PBEsol predicts that LaYLu2O6 (Pm) (-1% uniaxial strain along [100]) has a strain energy of 0.597 meV atom⁻¹ and a stress along the uniaxial loading direction (positive for tension) of -1.232 GPa.
PET-MAD-S 1.6 (machine-learned potential) predicts that CoVSe4 (Cmmm) (at 7.5 GPa) has a V/N of 17.9 Å^3/atom.
PBE predicts that tetragonal ZrTiO4 (#141) (+1.5% equibiaxial strain in (100)) has an effective mass of electrons of 1.28 m_e.
PBE gives orthorhombic Ta3VS10 (#25) (pressure: 4 GPa) a DOS within ~0.4 eV of EF of 0.440 states/eV per atom.
PBEsol gives monoclinic ScGaAl4N6 (#8) a formation energy from the elements of -1.39 eV per atom.
PBEsol predicts that hexagonal LaY (#187) (biaxially strained by +3.6% in the (0001) plane, cell otherwise fixed) (remark: doubtful) has a strain energy of 19.75 meV atom⁻¹.
LDA predicts that tetragonal SrPbTi2O6 (#121) (remark: doubtful) has an effective mass of electrons of 0.61 m_e.
PBE gives trigonal FeMoPBi (#156) a calculated energy gap of 0.00 eV.
Stillinger-Weber (force field) gives rhombohedral Cd2Zn3SeTe4 (#160) a B0 of 50 GPa.
SevenNet-0 (machine-learned potential) gives Sn2SSe (R-3m) an elastic stiffness coefficient c44 of 33.60 GPa, an isotropic Poisson ratio (VRH) of 0.333, an aggregate compressional wave velocity VP of 3.744 km s⁻¹, a polycrystalline transverse sound velocity of 1.872 km s⁻¹ and a Debye temperature from elastic constants of 209.9 K.
PBE predicts that rhombohedral TaNb2VN4 (#160) has a DOS within ~0.2 eV of EF of 0.609 states/eV per atom.
SevenNet-l3i5 (machine-learned potential) gives rhombohedral Hg7S6Se (#160) a lowest zone-centre optic mode frequency (negative when imaginary) of 14.79 cm^-1.
PBE predicts that orthorhombic Ti4GaAl3 (#47) has a lattice parameter along the a axis of 2.825 angstrom, a lattice parameter b of 5.639 angstrom, a lattice parameter c of 8.087 angstrom, a mass density of 4.410 g cm⁻³, an average nearest-neighbor distance of 2.817 angstrom and a shortest Ga–X distance (X in the first shell) of 2.820 angstrom.
PBEsol gives trigonal GaAlAs2 (#156) a calculated energy gap of 0.93 eV.
SevenNet-0 (machine-learned potential) predicts that cubic KRhIn (#216) has a lowest zone-centre optic mode frequency (negative when imaginary) of 103.8 cm^-1.
PBE gives tetragonal AgO (#131) (+1.6% equibiaxial strain in (001)) (remark: without LO-TO splitting) an ω_max(Γ) of 440 cm^-1.
PBE+U gives orthorhombic Y2CrSbO7 (#74) a V/N of 12.4 Å^3/atom.
PBE+D3(BJ) predicts that NaCl-type CsBr (remark: doubtful) has a mh* (harmonic average over directions) of 1.532 m_e.
PBE gives zinc blende AlP (#216) (+1.6% [110] uniaxial strain) a direction-averaged optical dielectric constant of 8.100 and a mean long-wavelength refractive index of 2.846. Measurements on unstrained AlP (F-43m) find an electronic permittivity of 7.54. Measurements on unstrained AlP (zincblende, F-43m) find a refractive index of 3 (300 K).
PBE gives Fe3Rh3AsP2 (Pm) (+2.25% uniaxial strain along [010]) a distance from As to its farthest first-shell neighbor of 2.578 angstrom and an average transverse strain of -0.966 %.
PET-OMat-S (machine-learned potential) predicts that ZrTiGe2 (Pmmn) (remark: without LO-TO splitting) has an ω_max(Γ) of 287 cm^-1.
PBEsol gives rhombohedral LiBrF6 (#148) a calculated direct band gap of 3.763 eV.
LAK predicts that tetragonal IrNiSi4 (#123) has a DOS within ~0.2 eV of EF of 0.167 states/eV per atom.
GFN1-xTB (tight binding) predicts that HfSi5N8 (R-3m) (on the lattice of GeSi5N8) (remark: doubtful) has an effective mass of electrons of 2.91 m_e.